compound  space group  case  functional  remark  calculated bandgap [eV]  expt.
BeMn3Te4  Cm  -  PBEsol  -  0.92  -
TiSn3S6Te2  P3m1  -3% [11-20] uniaxial strain  rVV10  -  0.00  -
SrPdPt2O6  Cmmm  ε_biax = +1.5% in the (100) plane  PBEsol  -  0.00  -
ZnTlF6  P-1  on the lattice of HgTlF6  rVV10  -  0.00  -
Te4SbAs3I4  Cm  -  HSE06+D3(BJ)  -  1.16  -
Sr2Ge3Al5  P-4m2  -  optB88-vdW  -  0.00  -
L12 MnPd3  -  -  HSE06  -  0.00  -
Ta2GeC  P6_3/mmc  -  revTPSS  -  0.00  -
Mg2TiNbO6  R3  -  HISS  doubtful  3.12  -
β-Ga2Se3  -  ε_biax = +4.5% in the (010) plane  HSE06  -  1.87  unstrained Ga2Se3 (β, Cc): band gap = 2.04 eV (77 K, indirect, electroabsorption)
Pd2In  R3m  -  r²SCAN+D3(BJ)-ATM  -  0.00  -
CsTlIn2Br4  P2/m  keeping the CsTlIn2I4 lattice  r2SCAN  -  2.79  -
LaAt3  Cmcm  -  HSE06+D3(BJ)  -  1.90  -
Li2SiS3  Imm2  -  RS-DDH  -  3.30  -
HfS3  P2_1/m  +1% [100] uniaxial strain  DD-RSH-CAM  -  2.19  unstrained HfS3 (P21/m): band gap = 1.95 eV
Ge4SSe3  Pmmm  -  r2SCAN  -  0.00  GeS0.25Se0.75 (alloy, Pnma): band gap = 1.27 eV (nanostructure, diffuse reflectance)